r2SCAN+D3(BJ) predicts that AsSe2 in C2/m (at 2 GPa) has an atomic volume of 23.7 Å3/atom.

HSE06+D3(BJ) predicts that C5H4Cl2OS2 in C2/c (constrained to the C5H4Br2OS2 lattice) has a theoretical smallest valence-to-conduction band gap at the same k-point of 4.267 eV.

OFR2 gives TiCdSeO6 in P-31c an orientationally averaged effective hole mass (harmonic average) of 1.580 mₑ.

MACE-MPA-0 (machine-learned potential) gives Li2Al in Cmcm an E_f of -0.11 eV atom⁻¹.

M05 gives H2TeNF5 in P21 a theoretical smallest valence-to-conduction band gap at the same k-point of 5.647 eV.

OFR2 gives ZrTiNi2Si2 in R3m an atomic volume of 15.1 Å3/atom.

MS-PBEl gives CaAgAs in P63mc (remark: doubtful: this method may have relaxed the cell to another structure than the given one) an atomic volume of 22.9 Å3/atom. When CaAgAs (P-62m) is measured, the volume is 21.32 Å³/atom (diffraction).

r2SCAN predicts that neptunium telluride (Np2Te5) in P42/nmc (+1% [110] uniaxial strain) has an atomic volume of 30.1 Å3/atom.

PBEsol gives cesium gold mercury selenide (CsAuHgSe2) in Cmme an orientationally averaged effective hole mass (harmonic average) of 0.519 mₑ, an arithmetic mean of the Voigt and Reuss shear moduli of 6.43 GPa, a Young's modulus E in the Hill approximation of 17.28 GPa, a Poisson's ratio (Voigt–Reuss–Hill average) of 0.343 and a longitudinal sound speed in the polycrystalline material of 1.899 km s⁻¹.

r2SCAN+D3(BJ)-ATM predicts that C6FCl2N3O6 in C2 (under 1.5 GPa) has a conduction-band effective mass of 3.21 mₑ.

PBE0 predicts that CCl4 in Cmc21 has a theoretical energy band gap of 7.01 eV.

r2SCAN gives In4NAs3 in Pmm2 ((001) in-plane biaxial strain of +0.75%) a theoretical energy band gap of 0.00 eV.

r2SCAN gives Hf6Zn4InPb in I4/mmm (+2% biaxial strain in the (001) plane) (remark: doubtful) a ΔE vs. the undeformed cell of 6.028 meV atom⁻¹.

PBEsol predicts that the Ti-Ta compound Ti2Ta5 in R-3m (-1% [11-20] uniaxial strain) has a theoretical energy band gap of 0.00 eV.

r2SCAN predicts that Al2Ga5P3Sb4 in R3m has a lattice parameter along the a axis of 4.142 Å, a c-axis lattice parameter of 71.06 Å, a density of 4.636 g cm⁻³, a mean distance to the closest neighbouring atom of 2.479 Å, a minimum first-shell distance around Sb of 2.583 Å and a longest Sb–X distance (X = first-shell neighbor) of 2.656 Å.

r2SCAN+rVV10 predicts that C12H12Cl4N2Ni in P-1 (remark: doubtful: it includes the strain energy of another functional's geometry) has an E_f of -0.24 eV atom⁻¹.

r2SCAN-L predicts that HfCrPd6 in P4/mmm has a magnetization M of 0.40 μB per atom.

r2SCAN gives titanium tin oxide (TiSn2O6) in P-31c a density of 6.179 g cm⁻³, a mean distance to the closest neighbouring atom of 1.991 Å, a lattice parameter along the a axis of 5.147 Å and a c-axis lattice parameter of 8.934 Å.

HSE06 gives tantalum cobalt selenide (TaCoSe5) in Cmcm (+0.75% [100] uniaxial strain) a near-Fermi-level density of states (DOS, window half-width ≈ 0.4 eV) of 0.336 states/eV per atom.

r2SCAN predicts that SnHf2GeO8 in Cmmm has a bulk modulus B0 of 230 GPa.

N12 gives manganese bismuth oxide (MnBi2O6) in P-31m (remark: not the ground state) an atomic volume of 12.3 Å3/atom.

revM11 gives CaPb2B6O12 in R-3 ((0001) in-plane biaxial strain of -1.5%) a theoretical smallest valence-to-conduction band gap at the same k-point of 10.75 eV.

r2SCAN gives tantalum tungsten arsenide (Ta3WAs4) in Cm a density of 12.19 g cm⁻³, a mean distance to the closest neighbouring atom of 2.559 Å, a lattice parameter along the a axis of 12.41 Å, a b-axis lattice constant of 7.032 Å, a c-axis lattice parameter of 8.909 Å and a β (conventional cell) of 134.0 degrees.

SevenNet-l3i5 (machine-learned potential) gives Nb2Co4Al3 in P-3m1 an elastic constant C11 of 275.8 GPa, an elastic constant C12 of 151.7 GPa, an elastic constant C13 of 130.0 GPa, an elastic constant C33 of 318.9 GPa and an elastic constant C44 of 25.15 GPa.

PBEsol gives MnRu3Al2 in P4/mmm (on the lattice of MnCo3Al2) a near-Fermi-level density of states (DOS, window half-width ≈ 0.2 eV) of 0.584 states/eV per atom, a spin polarization around the Fermi energy of 35.53 %, a maximum local spin moment of 1.986 μ_B, a MAE per atom (> 0 for easy axis) of -0.012 meV atom⁻¹, a magnetocrystalline anisotropy constant K (K > 0 for an easy axis) of -0.171 MJ/m³ and an orbital moment of the most magnetic element of 0.024 μ_B.

SevenNet-0 (machine-learned potential) gives Hg4MgS2Se3 in R3m ((0001) biaxial strain, ε∥ = -2.25%, ε⊥ = 0) a ΔE vs. the undeformed cell of 9.348 meV atom⁻¹ and a mean in-plane stress σ∥ (positive = tensile) of -2.410 GPa.

PBEsol gives HfZr5GaSb2 in Amm2 (-3% biaxial strain in the (001) plane) a theoretical energy band gap of 0.00 eV.

r2SCAN+rVV10 gives Pt3ZrSSe7 in Cm a Pt-site bond length averaged over the 6 nearest neighbours of 2.512 Å.

HSE06 gives B4N2PSb in Cm (-3% biaxial strain in the (100) plane, other dimensions held) a theoretical energy band gap of 0.00 eV.

r2SCAN gives the Ir-Co compound Ir2Co in C2/m a lattice parameter along the a axis of 9.710 Å, a b-axis lattice constant of 2.697 Å, a c-axis lattice parameter of 6.302 Å, a density of 18.42 g cm⁻³, a mean distance to the closest neighbouring atom of 2.590 Å and a β (conventional cell) of 104.3 degrees.

r2SCAN gives Y6Rh2Al5GaGe4 in Amm2 a theoretical energy band gap of 0.00 eV.

r2SCAN gives the Sr-Mg-Pd compound SrMg2Pd in Cmcm a density of 3.974 g cm⁻³, a mean distance to the closest neighbouring atom of 2.872 Å, a lattice parameter along the a axis of 4.427 Å, a b-axis lattice constant of 11.31 Å, a c-axis lattice parameter of 8.100 Å and a Pd-site bond length averaged over the 9 nearest neighbours of 2.946 Å. Experimentally, it has a = 4.364 Å (single crystal, single-crystal X-ray diffraction, on the paper's own axes).